First-principles data

With PET-MAD-S 1.6 (machine-learned potential), we obtain for Mg₂Be₄S₃Se₃ (space group No. 156) (remark: without LO-TO splitting) a maximum zone-center phonon frequency (no LO-TO splitting) of 633 cm⁻¹.
Calculations on Ca3LaFe4C4 (space group I4mm) with PET-OMat-S (machine-learned potential) yield a mean atomic volume of 16.6 Å3/atom.
Calculations on 2H delafossite copper aluminum oxide (ε_biax = -1.2% in the (11-20) plane) with WC yield an elastic strain energy of 4.497 meV atom⁻¹ and an avg. in-plane stress (+ = tension) of -6.103 GPa.
With HSE, we obtain for the barium aluminum oxide Ba₂Al₂O₅ (space group No. 12) a calculated minimum direct energy gap of 5.622 eV.
Calculations on the sodium lithium telluride NaLiTe (space group No. 129) with GGA-PBEsol yield a density of 3.553 g/cm³, an average nearest-neighbour interatomic distance of 2.903 Å, a unit-cell edge length a of 4.490 Å, a c-axis length of 7.305 Å and a mean distance between the sodium site and the 9 closest atoms of 3.309 Å.
Calculations on the tungsten carbide W₄C₃ (space group No. 65) with r2SCAN+SOC yield an enthalpy of formation of 0.08 eV/atom.
With HSE, we obtain for LiLuC2O6 (space group R-3) (+2.4% uniaxial strain along [0001]) a calculated band gap E_g of 6.59 eV.
With GGA-PBEsol, we obtain for WTiSi₃C₅ (space group No. 156) (-0.8% uniaxial deformation along [11-20]) (remark: doubtful: the cells may differ in a second way, such as a distortion that only some of them made, so their differences needn't come from the stated change) a DOS within ~0.2 eV of E_F of 0.270 states/eV per atom, an elastic strain energy of -1.080 meV atom⁻¹ and a tension-positive uniaxial stress of -1.243 GPa.
With r²SCAN, we obtain for CdHg₂TeSSe (space group No. 4) a mean atomic volume of 29.9 Å3/atom.
With WC, we obtain for TaCu₂Al intermetallic (space group No. 123) a DOS within ~0.2 eV of E_F of 0.483 states/eV per atom and an average electron speed at the Fermi level of 5.957 10⁵ m/s.
With r2SCAN+D3(BJ), we obtain for KHCl₂ (space group No. 140) an electron effective mass m* of 0.42 m_0.
Calculations on Zr₃RhCu₂Al₃ intermetallic (space group No. 189) with MACE-MPA-0 (machine-learned potential) yield an elastic stiffness constant C44 of 73.12 GPa, a Hill-averaged Poisson ratio of 0.297, a polycrystalline longitudinal sound velocity of 5.409 km s⁻¹, a v_t (polycrystal) of 2.906 km s⁻¹ and a Debye temperature derived from elastic moduli of 374.5 K.
Calculations on silver indium telluride (AgInTe₂) (space group No. 121) (ε_biax = +1% in the (110) plane) with GAM yield an elastic strain energy of 0.536 meV atom⁻¹ and an avg. in-plane stress (+ = tension) of 0.321 GPa.
With vdW-DF2, we obtain for Mg2HgI4 (space group R-3m) a bulk elastic modulus of 13 GPa.
With r²SCAN, we obtain for Fe5Li (space group P4/mmm) an enthalpy of formation of 0.15 eV/atom.
Calculations on the indium aluminum phosphide In₃Al₂P₅ (space group No. 119) with HSE yield a calculated band gap E_g of 2.06 eV. When In3Al2P5 (alloy, P63mc) is measured, the band gap is 2.23 eV (nanostructure, 300 K, photoluminescence).
With r²SCAN, we obtain for SrMgCu₂ intermetallic (space group No. 160) (in the SrMgZn₂ lattice) a calculated band gap E_g of 0.00 eV.
With rSCAN, we obtain for the silver magnesium gallium oxide AgMg₂GaO₄ (space group No. 121) a calculated band gap E_g of 1.32 eV.
With SCAN, we obtain for the calcium yttrium sulfide CaYS₂ (space group No. 166) a DOS within ~0.2 eV of E_F of 0.336 states/eV per atom and an average electron speed at the Fermi level of 6.649 10⁵ m/s.
Calculations on PbZn₃Se₂Te₂ (space group No. 38) with GGA-PBEsol (remark: without LO-TO splitting) yield a maximum zone-center phonon frequency (no LO-TO splitting) of 217 cm⁻¹.
Calculations on AlIn₂BNP₃ (space group No. 8) with GGA-PBEsol yield an enthalpy of formation of -0.15 eV/atom.
With GGA-PBEsol, we obtain for Mn₂CoIn intermetallic (space group No. 99) (remark: doubtful) an enthalpy of formation of 0.11 eV/atom.
Calculations on CuGaSe2 (space group I-42m) with r2SCAN+D4 yield a maximum zone-centre phonon frequency ω_max of the modelled cell of 323.3 cm⁻¹.
Calculations on CsRbK₂BeAs₂ (space group No. 160) with LDA+SOC yield an enthalpy of formation of -0.42 eV/atom.